First-principles data

We ran a learned potential, on a structure that the potential relaxed and DFT didn't on VCr₂B₄P (P6̄m2) and found that its volume of the MLFF-optimized structure without DFT optimization is 8.76 A^3/atom, its formation energy from a machine-learning potential on its own relaxed structure without DFT relaxation is -0.513 eV/atom and its MLIP energy above competing phases (MLIP-relaxed structure, no DFT relaxation) is 62 meV atom⁻¹.
When CoNiBe₃ (I4mm) is calculated with a learned potential, on a structure that the potential relaxed and DFT didn't, the volume of the MLFF-optimized structure without DFT optimization is 8.52 A^3/atom, the formation energy from a machine-learning potential on its own relaxed structure without DFT relaxation is -0.335 eV/atom and the MLIP energy above competing phases (MLIP-relaxed structure, no DFT relaxation) is 24 meV atom⁻¹.
We ran a learned potential, on a structure that the potential relaxed and DFT didn't on GaTeCl (P2₁3) and found that its volume of the MLFF-optimized structure without DFT optimization is 27.93 A^3/atom, its formation energy from a machine-learning potential on its own relaxed structure without DFT relaxation is -0.787 eV/atom and its MLIP energy above competing phases (MLIP-relaxed structure, no DFT relaxation) is 90 meV atom⁻¹. Experimentally, GaTeCl (Pnnm) has a volume of 28.80 Å³/atom (diffraction).
We ran a learned potential, on a structure that the potential relaxed and DFT didn't on Pt₄ZnAlSi (P4/mmm) and found that its volume of the MLFF-optimized structure without DFT optimization is 14.50 A^3/atom, its formation energy from a machine-learning potential on its own relaxed structure without DFT relaxation is -0.737 eV/atom and its MLIP energy above competing phases (MLIP-relaxed structure, no DFT relaxation) is 34 meV atom⁻¹.
When TlPbTe₂F₂ (P2₁/m) is calculated with a learned potential, on a structure that the potential relaxed and DFT didn't, the volume of the MLFF-optimized structure without DFT optimization is 26.78 A^3/atom, the formation energy from a machine-learning potential on its own relaxed structure without DFT relaxation is -1.156 eV/atom and the MLIP energy above competing phases (MLIP-relaxed structure, no DFT relaxation) is 86 meV atom⁻¹.
We ran a learned potential, on a structure that the potential relaxed and DFT didn't on FeBe₂P (I4/mmm) and found that its volume of the MLFF-optimized structure without DFT optimization is 12.49 A^3/atom, its formation energy from a machine-learning potential on its own relaxed structure without DFT relaxation is 0.009 eV/atom and its MLIP energy above competing phases (MLIP-relaxed structure, no DFT relaxation) is 349 meV atom⁻¹.
When CaBe₂Al₂ (I4/mmm) is calculated with a learned potential, on a structure that the potential relaxed and DFT didn't, the volume of the MLFF-optimized structure without DFT optimization is 16.37 A^3/atom, the formation energy from a machine-learning potential on its own relaxed structure without DFT relaxation is -0.080 eV/atom and the MLIP energy above competing phases (MLIP-relaxed structure, no DFT relaxation) is 119 meV atom⁻¹.
When Ho₂Cu₂GaSi (P3m1) is calculated with a learned potential, on a structure that the potential relaxed and DFT didn't, the volume of the MLFF-optimized structure without DFT optimization is 18.40 A^3/atom, the formation energy from a machine-learning potential on its own relaxed structure without DFT relaxation is -0.588 eV/atom and the MLIP energy above competing phases (MLIP-relaxed structure, no DFT relaxation) is 29 meV atom⁻¹.